r2SCAN+rVV10 run on AgCd2GaS4 in Pmn21 finished: volume per atom = 23.1 Å^3/atom; vs experimental value: volume = 23.30 Å³/atom (293 K, diffraction)
r²SCAN run on YNiSn (1 0 1) in Pnma, treated as non-magnetic finished: surface energy γ = 1.12 J m⁻²
r2SCAN+U run on YbCrO3 in Pnma finished: crystallographic density Dx = 8.47 g/cc, energy above the lowest-energy combination of other phases = -32 meV atom⁻¹
r²SCAN run on Sr3Sc4O9 (01-12) in R3 finished: cation-site CO adsorption energy = -0.38 eV
r2SCAN+U run on Rb2VO3 in Cmcm finished: B0 = 58 GPa
r²SCAN run on Hf3Al3N in Fd-3m finished: lowest antisite pair formation energy = 2.85 eV
r²SCAN run on Hf2N in P42/mnm finished: ΔE_F* (r2SCAN) = -3.588 eV
r2SCAN+rVV10 run on BaSb2B2O7 in R32 finished: volume per atom = 13.6 Å^3/atom
r²SCAN run on Ta3CP in Cmcm, treated as non-magnetic finished: volume per atom = 13.9 Å^3/atom
r²SCAN run on Be8Cd7PbSn16P32 (1 0 0) in P-4 finished: surface energy γ = 0.80 J m⁻²
r2SCAN, against HSE06's band edges run on alpha-quartz SiO2 in P3221, lithium interstitial finished: donor level below the CBM = 1.41 eV, deepest defect energy level (above the VBM or below the CBM, whichever is closer) = 1.41 eV
r²SCAN run on LiZr3N4 in I4/mmm finished: theoretical Eg = 0.00 eV